DFT results

When a sheet of alpha-SnO [P4/nmm] (4 layers) is calculated with rev-vdW-DF2, the calculated Eg (direct) is 1.807 eV. In the lab, bulk SnO (P4/nmm) shows a smallest direct gap of 2.27 eV.
We ran PBEsol on the (010) surface of GeSiO4 [P21212] (4.7 Å film) and found that its calculated Eg (direct) is 3.496 eV.
When the (11-20) surface of In2PAs [P3m1] (8.6 Å film) is calculated with HSE03, the calculated Eg (direct) is 1.704 eV.
We ran HSE06@PBE on C [Fd-3m] and found that its calculated Eg (direct) is 6.925 eV. In the lab, it shows a smallest direct gap of 7.3 eV (ultraviolet reflectance with Kramers-Kronig analysis).
We ran PBE on the (11-20) face of GaAlNAs [P3m1, No. 156] (3.6 Å thick film) and found that its calculated Eg (direct) is 2.159 eV.
When the (11-20) surface of ZnSiN2 [R3m] (7.6 Å film) is calculated with PBE, the calculated Eg (direct) is 1.236 eV.
When a two-dimensional structure of Hf2TiSe6 [C2/m, No. 12] (2-layer) is calculated with r2SCAN+rVV10, the calculated Eg (direct) is 0.299 eV.
When the (10-10) face of PbZnSSe [P6_3mc, No. 186] (6.8 Å thick film) is calculated with HSE06@PBE, the calculated Eg (direct) is 2.876 eV.
When cadmium telluride is calculated with LAK, the calculated Eg (direct) is 1.234 eV. As measured, it has a band gap of 1.5 eV (bulk).
We ran HSE06@PBE on the (010) face of sodium nitrite [Imm2, No. 44] (10.8 Å thick film) and found that its calculated Eg (direct) is 3.953 eV. In experiments on bulk NaNO2 (Imm2), the optical gap is 3.14 eV (single crystal, 298 K, approximate, optical absorption edge).
We ran r2SCAN+D3(BJ) on a two-dimensional structure of HfZrSn2S8 [Pm, No. 6] (1L) and found that its calculated Eg (direct) is 1.879 eV.
When a two-dimensional structure of GeBi2Te4 [R3m, No. 160] (1L) is calculated with PBEsol0, the calculated Eg (direct) is 1.355 eV. In the lab, bulk GeBi2Te4 (alloy, R-3m) shows a band gap of 0.18 eV (10 K, photon-energy-dependent ARPES).